With GGA-PBEsol, we obtain for Ir₂VMg (space group Fm3̄m, cubic) a density of 13.72 g/cc and a DOS at E_F of 1.29 per eV per atom.

With r2SCAN meta-GGA, we obtain for AlPtSr (space group Pnma, orthorhombic) a density of 7.54 g/cc, an atomization energy per atom of 4.58 eV/atom and a DOS at E_F of 0.48 per eV per atom.

Calculations on Al₂Ga₂SeS₅ (space group P2/m, monoclinic) with G0W0@r²SCAN yield a calculated E_g^QP (G₀W₀) of 2.98 eV.

Calculations on RhTcNb₂As₂ (space group Pmc2₁, orthorhombic) with r2SCAN meta-GGA yield a density of 9.58 g/cc, an atomization energy per atom of 5.61 eV/atom and a DOS at E_F of 0.288 per eV per atom.

With r2SCAN meta-GGA, we obtain for BiLiO₂ (space group C2/c, monoclinic) an electronic dielectric permittivity ε_el (r2SCAN meta-GGA) of 4.78.

With r2SCAN meta-GGA, we obtain for a Pt₁₉Hf₅(101̄0) slab (space group P6̄2m, hexagonal) a surface energy per unit area of 2.13 J m⁻².

With GGA-PBEsol, we obtain for CaSr₂TeO₆ (space group R3̄, rhombohedral) a calculated min. direct gap of 3.76 eV.

With PET-MAD, on a structure that it relaxed and DFT didn't, we obtain for a Sn₅Ir₃Ta(0001) slab (space group P3m1, trigonal) a C adsorption energy from a machine-learned potential (structure relaxed with the same potential) of 3.77 eV, an O adsorption energy from a machine-learned potential (structure relaxed with the same potential) of 1.04 eV and a ΔE_ads(C*) − ΔE_ads(O*) (MLFF energies, MLFF-optimised structures) of 2.72 eV.

With r²SCAN, we obtain for GaSe, doped with 10^16.55 cm⁻³ N, grown at 900 °C with anion share 1 a log₁₀ of the hole density in cm⁻³ of 15.72, a log10 of the compensating charge concentration in cm⁻³ of 14, a decimal logarithm of the solubility in atoms per cubic centimetre of 15.14 and a supersaturation Δμ of 0.331 eV.

Calculations on NaKO (space group P4/nmm, tetragonal) with HSE06+D3 yield a heat of formation of -1.30 eV/atom.

Calculations on Zr₁₂P₁₃Se₁₁ (space group Pmm2, orthorhombic) with r²SCAN+rVV10 yield a heat of formation of -1.30 eV/atom.

Calculations on the (100) surface of KTaN2 (space group I-42d) (another cut) with r²SCAN+rVV10 (remark: may be polar) yield a surface energy per unit area of 2.29 J m⁻².

Calculations on Sc₂YNa₃O₆ (space group C2/m, monoclinic) with r2SCAN meta-GGA yield a calculated min. direct gap of 4.85 eV.

Calculations on Tl2ZnSe4 (space group P1) with vdW-DF-cx yield a density of 7.29 g/cc and a formation energy ΔE_cp relative to the most competing phases of 96 meV atom⁻¹.

Calculations on ScSiTe (space group P4/nmm) with r²SCAN+D4 yield a calculated band gap of 0.00 eV.

With r²SCAN+rVV10, we obtain for BeAg₂Cl₄ (space group Fd3̄m, cubic) a cell volume per atom of 20.4 A^3/atom.

Calculations on niobium dioxide bromide (NbO₂Br) (space group Ama2, orthorhombic) with r²SCAN+rVV10 yield a cell volume per atom of 17.3 A^3/atom.

With r2SCAN meta-GGA, we obtain for Nb₂O₄BrCl (space group Pmn2₁, orthorhombic) a density of 4.37 g/cc, a formation energy ΔE_cp relative to the most competing phases of 14 meV atom⁻¹ and an atomization energy per atom of 5.77 eV/atom.

With r2SCAN meta-GGA, we obtain for a PdY(111) slab (space group Cmcm, orthorhombic) a WF of 3.35 eV.

Calculations on Cs₆LaScAs₄O₁₆ (space group C2/m, monoclinic) with HSE06 hybrid DFT yield a calculated band gap of 5.67 eV.

Calculations on Tl2Cu2SiSe4 (space group Ibam) with r²SCAN+rVV10 yield a heat of formation of -0.42 eV/atom.

With r2SCAN meta-GGA, we obtain for a Hf₃P₂(301) slab (space group Pnma, orthorhombic) a WF of 4.12 eV.

Calculations on a Hf₂Y₂HO(100) slab (space group P4̄m2, tetragonal) with GGA-PBE yield a surface energy per unit area of 0.95 J m⁻².

With r2SCAN meta-GGA, we obtain for PdSrCl₄ (space group I4/mcm, tetragonal) a calculated band gap of 1.14 eV.

With r2SCAN meta-GGA, we obtain for AcTcSi (space group P4/nmm) a calculated band gap of 0.00 eV.

In experiments on Tl2Pt (I4/mcm), the volume is 21.58 Å³/atom (diffraction). With GGA-PBE, we obtain for Tl₂Pt (space group I4/mcm, tetragonal) a cell volume per atom of 23.4 A^3/atom.

Calculations on CdNi₂La₂ (space group P4/mbm, tetragonal) with r²SCAN+rVV10 yield a total magnetic moment per atom of 0.00 μ_B/atom.

Calculations on YInSe2 (space group R-3m) with mBJ yield a calculated minimum direct gap minus fundamental gap with the modified Becke–Johnson potential of 0.78 eV.

Calculations on beryllium-doped GaAs containing 5 mol% GaP, with a dopant concentration of 10^16.87 cm⁻³, grown at 720 °C and anion share 0.4 with r²SCAN yield a log₁₀ of the hole density in cm⁻³ of 16.85.

With PET-MAD (on structures that it relaxed, not DFT), we obtain for a CoLaGe(001) slab (space group P4/nmm, tetragonal) a MLIP activation barrier E_a for NH₃ dissociation from the gas phase at MLIP-optimized geometries of 0.41 eV and an energy barrier for NH₃(ads) dissociation from a machine learning force field (MLFF), with structures optimised by the same model of 0.96 eV.

With r2SCAN meta-GGA, we obtain for MgCaF₄ (space group C2/c, monoclinic) a total magnetic moment per atom of 0.00 μ_B/atom.

Calculations on MgZrSi (space group P4/nmm) with r²SCAN+rVV10 yield a density of 4.33 g/cc, an atomization energy per atom of 4.72 eV/atom and a DOS at E_F of 0.368 per eV per atom.